{"compound": "TaNi4Zn", "space_group": "F-43m", "method": "HSE06", "calculated band gap [eV]": 0.00}
{"compound": "CsRbC2N2", "space_group": "Pc", "system": "2 + 2 superlattice", "method": "TPSS", "calculated band gap [eV]": 5.11}
{"compound": "BaCaPt4Bi2Sb2", "space_group": "P21/m", "system": "2 + 2 superlattice", "method": "PBEsol", "calculated band gap [eV]": 0.00}
{"compound": "ScTaIr2Sb2", "space_group": "Pmn21", "method": "PBE0", "calculated band gap [eV]": 2.03}
{"compound": "CrMnAsP", "space_group": "Pm", "system": "1 + 1 superlattice", "method": "PBEsol", "calculated band gap [eV]": 0.00}
{"compound": "rock-salt SrO", "space_group": "Fm-3m", "method": "evGW0@PBEsol", "calculated band gap [eV]": 5.31, "measured": "band gap = 5.8 eV"}
{"compound": "MgZnSbN3", "space_group": "Cm", "system": "2 + 2 superlattice", "method": "PBE0", "calculated band gap [eV]": 2.70}
{"compound": "Mg2CoRhGa3", "space_group": "Cm", "system": "1 + 1 superlattice", "method": "PBEsol", "calculated band gap [eV]": 0.00}
{"compound": "Hf2CuPd", "space_group": "P4mm", "system": "1 + 1 superlattice", "method": "MN12-SX", "calculated band gap [eV]": 0.00}
{"compound": "BaSiGe", "space_group": "P2/m", "system": "1 + 1 superlattice", "method": "r²SCAN", "calculated band gap [eV]": 0.00}
{"compound": "RhAl2Cu2", "space_group": "P4/m", "system": "1 + 1 superlattice", "method": "r²SCAN", "calculated band gap [eV]": 0.00}
{"compound": "MoP (molybdenum phosphide)", "space_group": "Pnma", "method": "HSE06", "calculated band gap [eV]": 0.00, "measured": "MoP (P-6m2): band gap = 0 eV (a metal, no gap)"}
{"compound": "CoSi (cobalt monosilicide)", "space_group": "Pnma", "method": "HSE06", "calculated band gap [eV]": 0.00}
{"compound": "TiO2 (titanium dioxide)", "space_group": "I41/amd", "method": "DD-RSH-CAM", "calculated band gap [eV]": 7.21, "measured": "TiO2 (phase not stated): band gap = 3.2 eV"}
{"compound": "Sc2SeSF2", "space_group": "P21/m", "system": "2 + 2 superlattice", "method": "HSE06", "calculated band gap [eV]": 1.33}
{"compound": "GdLuO3", "space_group": "P3m1", "system": "1 + 1 superlattice", "method": "r²SCAN", "calculated band gap [eV]": 4.37}
{"compound": "NbRu2Al", "space_group": "P4/mmm", "method": "HSE06", "calculated band gap [eV]": 0.00}
{"compound": "Sr2LiCuP2", "space_group": "Pmm2", "system": "1 + 1 superlattice", "method": "HSE12", "calculated band gap [eV]": 0.81}
{"compound": "NaCl-type magnesium selenide", "method": "PBEsol", "calculated band gap [eV]": 1.77, "measured": "MgSe (zincblende, F-43m): band gap = 4.0 eV"}
{"compound": "NbSnAs", "space_group": "P4/nmm", "method": "HSE06", "calculated band gap [eV]": 0.00}
{"compound": "GeC (germanium carbide)", "space_group": "Cmmm", "method": "HSE06", "calculated band gap [eV]": 0.89}
{"compound": "Y2NiRh", "space_group": "Pmma", "system": "1 + 1 superlattice", "method": "HSE06", "calculated band gap [eV]": 0.00}
{"compound": "Cr2Mn3Al", "space_group": "P4/mmm", "method": "M06-SX", "calculated band gap [eV]": 0.00}
{"compound": "MoV4", "space_group": "I4/m", "method": "LDA", "calculated band gap [eV]": 0.00}